DFT results

| Crystal | Functional | Calculated band gap [eV] | lab value |
|---|---|---|---|
| cubic double perovskite lead scandium niobate | PBEsol | 2.52 | Pb2ScNbO6 (alloy, Pm-3m): band gap 3.2 eV (optical absorption edge) |